First-principles data

1. O6 Ti1 Y3 (P-62m), P_O center (next to 2 Ti), dopant: P, 5.56%: r²SCAN unit cell dimension a 6.905 Å, unit cell dimension c 4.287 Å, average bond length at the dopant site (2 nearest neighbors) 2.284 Å, change in average atomic volume 3.433 %
2. ordered Zr0.5Ti0.5Si (Pmc21), V_Zr^× center, cell size N_atoms = 32: r²SCAN average DOS within approximately ±0.4 eV of the Fermi level 0.439 states/eV per atom
3. InGa3Te4 (P3m1), Cd substituting for In, 1 in 4: LDA (remark: doubtful: it includes the strain energy of another functional's geometry) substitution energy 0.58 eV
4. Pb4 S1 Se1 Te2 (Pmmm): GGA-PBEsol G_H 28.42 GPa, polycrystalline Young's modulus (Hill) 71.53 GPa, highest Gamma-point phonon wavenumber of the calculated cell 154.7 cm-1, ν_H 0.258, polycrystalline longitudinal sound velocity 3.274 km s⁻¹, speed of sound (shear waves, polycrystal) 1.869 km s⁻¹
5. Al2 Ga1 In1 N4(11-20) surface (P3m1), 6.5 Å thick film: AM05 electron affinity (EA) 3.97 eV
6. C2 Ta1 Ti1 (Pmmn), W_Ti center, 1 of 8 replaced: r²SCAN substitution energy 2.22 eV
7. Al2 Cu1(010) surface (Cmcm), 17.5 Å thick film: PET-OMat-S (machine-learned potential) specific surface energy 1.09 J m-2
8. Cd2V2O7 (C2/m), (110) surface, 11.1 Å film: MACE-MPA-0 (machine-learned potential) specific surface energy 0.29 J m-2
9. Bi1 Sb1 Se2 Te1, two-dimensional crystal: HSE06+D3(BJ) (remark: doubtful) valence band maximum below the vacuum level 5.53 eV
10. Mg2CdO3 (Immm), (010) surface, 6.7 Å film: rVV10 electron affinity (EA) 3.42 eV
11. ZnCd3O4 (Pm-3m): MACE-MPA-0 (machine-learned potential) bulk elastic modulus 131 GPa
12. magnesite (MgCO3) (R-3c), neutral Mg vacancy, 40-atom cell, from the pure elements: MACE-MPA-0 (machine-learned potential) formation energy E_f 7.71 eV
13. wurtzite ZnSe (P63mc), (10-10) surface, 14.0 Å film: GGA-PBE valence band maximum below the vacuum level 5.69 eV; vs measured: ZnSe (F-43m): ionisation energy 6.7 eV (approximate)
14. hexagonal diamond Si (P63/mmc): LDA calculated band gap 0.31 eV; vs measured: band gap 1.2 eV (4-layer polytype, optical transmission)
15. Co1 Ge1 Pd1 Si1(100) surface (P21), 14.1 Å thick film: GGA-PBE calculated band gap 0.00 eV
16. Hg1 S1 Se1 Zn1 (Pmm2), In_Hg center, 1 of 8 replaced: GGA-PBEsol substitution energy -0.14 eV
17. La2 O4 Pb1 (Cmcm): MACE-MPA-0 (machine-learned potential) highest Gamma-point phonon wavenumber of the calculated cell 472.6 cm-1
18. platinum (Pt), slab model of the (111) surface, around 9 angstroms thick, outermost platinum swapped out for ruthenium: GGA-PBE average nearest-neighbor distance ⟨d_NN⟩ 2.676 Å, geometric thickness (center to center of the outermost atoms) 6.613 Å, nearest-neighbor distance between a substituted site and the rest of the film 2.676 Å
19. Sn2 W1(0001) surface (P6222), 7.5 Å thick film: r²SCAN specific surface energy 1.06 J m-2
20. ordered Hg0.5Zn0.5S(11-20) surface (P3m1), 7.9 Å thick film: GGA-PBEsol valence band maximum below the vacuum level 5.92 eV
21. Mo1 N2 V1 (P-3m1), N_i^× center, relative to the pure elements, supercell of 36 atoms: GGA-PBEsol formation energy E_f 3.20 eV
22. AgAl, (11-20) film, about 9 Å thick: GGA-PBE (remark: doubtful) average DOS within approximately ±0.2 eV of the Fermi level 0.436 states/eV per atom
23. antifluorite potassium hexachloroplatinate(111) surface, 5.8 Å thick film: HSE06@PBE electron affinity (EA) 4.31 eV
24. ordered Si0.5Ge0.5 (R-3m), As_Ge center, 1 of 14 replaced: revPBE (remark: doubtful: it includes the strain energy of another functional's geometry) substitution energy 0.53 eV